## SiSn (P63/mmc)
optB86b-vdW results
volume per atom: 22.6 Å³/atom

## MnPtSb (F-43m)
r2SCAN results
volume per atom: 20.0 Å³/atom
observed: volume 19.96 Å³/atom (diffraction)